Calculated properties

crystal, space group, system, expt., method, remark, result
Sm4GaSbS9, "Aea2, orthorhombic", -, "a = 13.64, b = 13.983, c = 14.166 Å (293 K, diffraction, on the paper's own axes)", MS2, -, length of lattice vector a 13.631 angstrom; length of lattice vector b 13.956 angstrom; c-axis length 14.275 angstrom
C40 chromium disilicide, "P6222, hexagonal", -, a = 4.42 Å (γ hP9), r²SCAN-L, -, length of lattice vector a 4.380 angstrom; c-axis length 6.329 angstrom
In2BP3O12, "P63/m, hexagonal", -, -, PBE, -, formation energy from the elements -2.1 eV atom⁻¹
NaCl-type lithium hydride, -, -, "formation enthalpy -90.5 kJ/mol (rock-salt, 298 K)", RPBE, -, formation energy from the elements -0.4 eV atom⁻¹
cubic barium stannate, "Pm-3m, cubic", based on the r2SCAN crystal structure, "band gap 2.95 eV (cubic perovskite, single crystal, optical transmission)", an optimally tuned hybrid with spin-orbit coupling, -, calculated band gap E_g 3.1 eV
CeRhAs (cerium rhodium arsenide), "Pnma, orthorhombic", -, -, r2SCAN, -, second-order elastic constant C33 219 GPa; second-order elastic constant C44 32.8 GPa; second-order elastic constant C66 38.5 GPa
intermetallic Pd2Al, "Pnma, orthorhombic", -, -, PBEsol, -, formation energy from the elements -0.8 eV atom⁻¹
B11 TiAg, "P4/nmm, tetragonal", -, TiAg (P4/mmm): volume 17.17 Å³/atom (diffraction), r2SCAN, -, average volume per atom 17 Å^3/atom
FeB-type YNi, -, -, -, HSEsol, -, formation energy from the elements -0.4 eV atom⁻¹
InI, Cmcm, -, -, HSE06, "of the electrons alone, at long wavelengths", index of refraction (n) 2.74; double refraction 0.151
thorium oxyselenide, "P4/nmm, tetragonal", -, -, B3LYP, -, formation energy from the elements -3.2 eV atom⁻¹
layered perovskite distrontium ruthenate, -, -, -, SCAN, -, bulk modulus 154 GPa
BeBr2, Ibam, -, -, BLYP, it relaxed far from the starting structure, calculated direct band gap 5.51 eV
AlB2-type lutetium diboride, -, -, -, AM05, -, formation energy from the elements -0.7 eV atom⁻¹
trigonal magnesium bismuthide, -, -, -, HSE06, -, second-order elastic constant C33 75.3 GPa; second-order elastic constant C44 13.0 GPa; second-order elastic constant C66 16.4 GPa
monoclinic nickel diphosphide, -, -, "a = 6.374, b = 5.616, c = 5.629 Å (single crystal, 100 K, single-crystal X-ray diffraction, on the paper's own axes)", revPBE+D3, D3 may have made this false, "length of lattice vector a 6.131 angstrom; length of lattice vector b 5.564 angstrom; c-axis length 5.569 angstrom; ∠(a, c) 120.18 degrees"